Simulation summary

## GaAlPAs in P3m1, No. 156, +0.5% isotropic strain within the (0001) plane
GFN1-xTB (tight binding) results
energy relative to the unstrained cell: 0.485 meV/atom
mean in-plane stress, positive in tension: 0.689 GPa

## Sc3InO6 in R3, No. 146, uniaxial [0001] strain of -3.6%
DFT-PBE results
lattice constant a: 5.467 Å
lattice constant c: 13.98 Å
density: 4.757 g/cm³
mean distance to the nearest neighbour: 2.084 Å
shortest distance from O to its first shell of neighbours: 2.076 Å
longest distance from O to its first shell of neighbours: 2.294 Å

## CdCl2-type NiCl2 in R-3m, +2% biaxial strain in the (0001) plane, other dimensions held
r2SCAN+rVV10 results
largest spin moment on one atom: 1.574 μB
energy relative to the unstrained cell: 5.552 meV/atom
mean in-plane stress, positive in tension: 2.558 GPa
measured: unstrained NiCl2 (R-3m): ordered moment = 2.11 μB (for Ni)

## PtAg3 in Pm-3m, No. 221
PW91 results
remark: without LO-TO splitting
highest zone-center phonon: 169 cm-1

## PtIn2 in Fm-3m
DFT (LDA) results
remark: doubtful: it includes the strain energy of another functional's geometry
formation energy: -0.47 eV/atom

## InAlPAs in P3m1, No. 156
PET-OMAD-S (machine-learned potential) results
volume: 24.1 Å³/atom

## WMoSe2Te2 in P-6m2, No. 187, +1% isotropic strain within the (0001) plane
rVV10 results
electron effective mass: 0.46 m_e

## SiC in I-4m2, No. 119
DFT-r2SCAN results
formation energy: 0.40 eV/atom
measured: SiC (phase not stated): formation enthalpy = -15 kcal/mol (298 K)

## Pb2TeS in Ima2, on the lattice of In2TeS
DFT-PBE results
remark: doubtful
density of states within about 0.2 eV of the Fermi level: 0.154 states/eV per atom

## Zr2Fe in I4/mcm
DFT-PBEsol results
volume: 18.0 Å³/atom
measured: volume = 19.01 Å³/atom (diffraction)

## BaSrTi2O6 in Pmm2, No. 25
BLYP results
remark: doubtful: it includes the strain energy of another functional's geometry
formation energy: -3.34 eV/atom

## layered rocksalt NaInO2, in the unit cell of CuInO2
mBJ results
calculated band gap: 3.91 eV
measured: unstrained NaInO2 (R-3m): band gap = 3.85 eV (powder, diffuse reflectance)

## Cu2CoNiF6 in R-3, No. 148
DFT-r2SCAN results
magnetic moment: 0.10 μB/atom

## MgCdSSe in Pmm2, No. 25, -2% isotropic strain within the (001) plane
DFT-PBEsol results
energy relative to the unstrained cell: 2.967 meV/atom
mean in-plane stress, positive in tension: -0.958 GPa

## Hf2Zr3CN4 in I4mm, +2% uniaxial strain along [110]
DFT-PBE results
density of states within about 0.2 eV of the Fermi level: 0.310 states/eV per atom
energy relative to the unstrained cell: 6.686 meV/atom
uniaxial stress, positive in tension: 8.689 GPa

## KCrV2O7 in P2/c, No. 13
PBE+U results
magnetic moment: 0.27 μB/atom

## Ni2Zn2SbAs in P4mm, -1.5% uniaxial strain along [001], other dimensions held
DFT-PBEsol results
lowest optical phonon at the zone centre (negative if imaginary): 92.61 cm⁻¹

## ordered Ga0.5Al0.5As in C222, No. 21
DFT-HSE06 results
calculated band gap: 1.75 eV

## fluorite-type SrCl2
PBE0@PBE results
calculated band gap: 7.46 eV
measured: band gap = 7.5 eV

## Tb5Pr4Fe4Hg5 in P4/mmm, No. 123
DFT-PBE results
volume: 24.7 Å³/atom

## CaGeV2O8 in C2/c, No. 15
DFT-r2SCAN results
magnetic moment: 0.00 μB/atom

## Zn4S2SeTe in R3m, No. 160
PBE+U results
calculated smallest direct gap: 0.277 eV

## MoSeS in C2/m, No. 12, +2% isotropic strain within the (100) plane
PBE+D3(BJ) results
lattice constant a: 25.34 Å
lattice constant b: 3.277 Å
lattice constant c: 5.662 Å
density: 5.973 g/cm³
mean distance to the nearest neighbour: 2.453 Å
shortest distance from Mo to its first shell of neighbours: 2.409 Å

## rocksalt CrN
r2SCAN+rVV10 results
remark: not the ground state; doubtful
longitudinal speed of sound in a polycrystal: 9.199 km/s
transverse speed of sound in a polycrystal: 5.602 km/s
elastic Debye temperature: 882.8 K

## Zr5CoAl3 in P6_3/mcm, No. 193
DFT-PBE results
volume: 19.6 Å³/atom

## HfZr2TiO8 in Pm, -0.5% uniaxial strain along [001]
DFT-PBEsol results
lattice constant a: 6.365 Å
lattice constant b: 3.949 Å
lattice constant c: 9.415 Å
density: 3.766 g/cm³
mean distance to the nearest neighbour: 1.933 Å
shortest distance from O to its first shell of neighbours: 1.800 Å

## ordered Hf0.5Zr0.5Si in P2_1/c, No. 14, uniaxial [001] strain of +3%
PET-MAD-S 1.6 (machine-learned potential) results
energy relative to the unstrained cell: 9.626 meV/atom
uniaxial stress, positive in tension: 5.870 GPa

## ordered Sn0.1Si0.4Ge0.5 in Cm, No. 8, uniaxial [010] strain of -1.5%
DFT-PBEsol results
lattice constant a: 13.24 Å
lattice constant b: 3.936 Å
lattice constant c: 9.798 Å
density: 4.426 g/cm³
mean distance to the nearest neighbour: 2.411 Å
shortest distance from Sn to its first shell of neighbours: 2.571 Å

## GdHgPb in P6_3/mmc, No. 194
PET-OMat-S (machine-learned potential) results
shear modulus (Hill average): 9.58 GPa
Young's modulus (Hill average): 26.93 GPa
elastic constant C11: 64.36 GPa
elastic constant C12: 61.13 GPa
elastic constant C13: 30.42 GPa
elastic constant C33: 63.31 GPa

## Mo2N in R-3m, No. 166
DFT-PBE results
volume: 12.1 Å³/atom
measured: Mo2N (I41/amd): volume = 11.76 Å³/atom (diffraction)

## LaBiAl2O6 in I-42m, No. 121, +3.6% isotropic strain within the (001) plane
DFT-PBE results
volume: 11.6 Å³/atom

## SnSeTe in P-3m1
r2SCAN+D3(BJ) results
density of states within about 0.2 eV of the Fermi level: 0.428 states/eV per atom